First-principles data

cesium vanadium oxide (CsVO3) (Pbcm, orthorhombic), on the r2SCAN structure by HSE (remark: it relaxed far from the starting structure) => computed band gap 4.71 eV; vs measured: band gap = 3.1 eV (powder, 295 K, diffuse reflectance)
yttrium gallium oxide (Y3Ga5O12) (Ia-3d, cubic) by GGA-PBEsol => lattice parameter a 12.260 Å; vs measured: a = 12.277 Å (cubic)
beryllium telluride (BeTe) (F-43m, cubic) by RPBE => static εr 8.6
ceria (CeO2) (Fm-3m, cubic) by r2SCAN+D3 => highest zone-centre mode frequency (LO/TO splitting included) 548 cm-1, longitudinal-optical (LO) phonon frequency at the Brillouin zone center 548 cm-1; vs measured: zone-centre LO phonon = 585 cm⁻¹ (F1u mode)
pyrochlore Y2Ti2O7 (Fd-3m, cubic) by DFT-LDA (remark: the highest polar mode's) => frequency of the q = 0 transverse optical mode 543 cm-1
rocksalt SrO (Fm-3m, cubic) by PET-MAD, harmonic, on a structure that the potential relaxed and DFT didn't => frequency of the q = 0 transverse optical mode 211 cm-1; vs measured: zone-centre TO phonon = 227 cm⁻¹
spinel LiTi2O4 (Fd-3m, cubic) by r2SCAN0 => computed band gap 2.07 eV
CuAl2-type Zr2Ni by revPBE => V/N 18.8 Å^3/atom; vs measured: volume = 18.32 Å³/atom (diffraction)
Ba4Ru3O10 (Cmce) by SCAN => spin magnetic moment μS on the ruthenium atom 1.08 Bohr magnetons; vs measured: ordered moment = 1 μB (for Ru, roughly, the largest, on the Ru at the trimers' ends)
NaCl-type SrTe by vdW-DF2 => lattice parameter a 6.847 Å; vs measured: a = 6.66 Å (cF8)
rock-salt RbCl (Fm-3m) by RPBE => static εr 6.8; vs measured: static permittivity = 4.9 (NaCl structure, 300 K)
monoclinic Cu2GeS3 by OFR2 => orientation-averaged shear modulus G 34.8 GPa, isotropic Young's modulus 91.4 GPa, isotropic Poisson's ratio 0.313, elastic stiffness coefficient c11 141 GPa, elastic stiffness coefficient c12 57.4 GPa, elastic stiffness coefficient c13 49.3 GPa
sperrylite (PtAs2), on the r2SCAN structure by HSE => computed smallest valence-to-conduction band separation at the same k-point 1.43 eV
SmCrO3 (Pnma) by MS2 => ΔEf -3.01 eV/atom
LiN3 (C2/m) by B3LYP => computed band gap 5.36 eV
hcp Sc (P63/mmc, hexagonal) by HSE06+D3 => lattice parameter a 3.228 Å, unit cell dimension c 5.229 Å; vs measured: a = 3.31 Å (hcp)
MnNi intermetallic (P4/mmm, tetragonal) by r2SCAN+D3 => spin magnetic moment μS on the manganese atom 3.76 Bohr magnetons, spin magnetic moment μS on the nickel atom 1.01 Bohr magnetons; vs measured: MnNi (tetragonal, P4/mmm): ordered moment = 4 μB (for Mn, 0 K)
neodymium gallium oxide (NdGaO3) (Pnma, orthorhombic) by HSE06+D3 (remark: the highest polar mode's) => frequency of the q = 0 transverse optical mode 624 cm-1
molybdenum bromide (MoBr3) (Pmmn, orthorhombic) by HSE06+D3 => computed band gap 2.70 eV
cesium mercury chloride (Cs2HgCl4) (Pnma, orthorhombic) by revPBE => ΔEf -1.40 eV/atom
ordered chalcopyrite ZnSnP2 by RPBE => static εr 15.0; vs measured: static permittivity = 10 (chalcopyrite, 300 K)
cubic NiO by optB88-vdW => longitudinal sound velocity 6.73 km s⁻¹, transverse elastic wave velocity 3.43 km s⁻¹, Debye characteristic temperature 542 K; vs measured: longitudinal speed of sound = 6.6 km/s (293 K), transverse speed of sound = 3.65 km/s (298 K), Debye temperature = 579 K (298 K, from elastic constants, sound velocities)
double perovskite Cs2NaFeCl6 (Fm-3m, cubic) by LAK => computed smallest valence-to-conduction band separation at the same k-point 1.93 eV; vs measured: optical gap = 2.48 eV (at 90 K, by optical absorption, on a single crystal)
copper iron selenide (CuFeSe2) (P-42m, tetragonal) by revPBE+D3 (remark: D3 may have made this false; in its own antiferromagnetic order) => magnetic moment per atom 0.00 Bohr magnetons per atom
Eu (Im-3m, cubic) by r2SCANh => K0 14 GPa; vs measured: Eu (bcc, Im-3m): bulk modulus = 8.3 GPa (300 K)
CsSmGeSe4 (P212121, orthorhombic), on the r2SCAN+rVV10 structure by G₀W₀@r2SCAN (remark: 4f levels left out) => computed band gap 3.18 eV; vs measured: band gap = 2.2 eV
tetragonal CsAuBr3 perovskite (I4/mmm, tetragonal) by rVV10 => computed smallest valence-to-conduction band separation at the same k-point 0.26 eV; vs measured: optical gap = 1.6 eV (distorted perovskite, optical reflectivity)
spinel ZnFe2O4 (Fd-3m) by PBE+D3 => elastic stiffness coefficient c33 210 GPa, elastic stiffness coefficient c44 75.7 GPa, elastic stiffness coefficient c66 75.7 GPa; vs measured: C44 = 75.9 GPa (single crystal, 0 K, ultrasound velocity)
(NH4)6Sb4(SO4)3F12 (P3) by HSEsol => ε∞ 2.45
GdPdBi (F-43m) by GGA-PBE => lattice parameter a 6.779 Å; vs measured: a = 6.691 Å (300 K, powder X-ray diffraction)
anglesite (PbSO4) (Pnma) by HSE06, corrected for spin-orbit coupling => computed band gap 5.07 eV
ScSI (Pmmn, orthorhombic) by vdW-DF3-opt2 => ΔEf -1.71 eV/atom